First-principles data

1. O8SnZr3 (space group I-42m, tetragonal): DFT-r2SCAN static dielectric constant ε0 66.0
2. F4O2Rb2W (space group C2/m, monoclinic), on the lattice of K2WO2F4: DFT-PBEsol static dielectric constant ε0 8.7
3. Li2O (space group P42/mnm, tetragonal), -2.4% biaxial strain in the (110) plane: r²SCAN+D3(BJ)-ATM static dielectric constant ε0 7.0 [lab value: unstrained Li2O (Fm-3m): static permittivity 6 (at 7-15 GHz, before irradiation, microwave cavity perturbation)]
4. rutile GeO2, +2% uniaxial strain along [110], other dimensions held: DFT-r2SCAN static dielectric constant ε0 14.2 [lab value: unstrained GeO2 (P42/mnm): static permittivity 14.5 (single crystal, in the basal plane, infrared reflectance)]